PdSn4 (Ccce): calculated and measured properties

Debye temperature
- calculated, DFT (r2SCAN): 209 K
- expt.: 230 K (orthorhombic PtSn4-type, single crystal, calorimetric, relaxation calorimetry)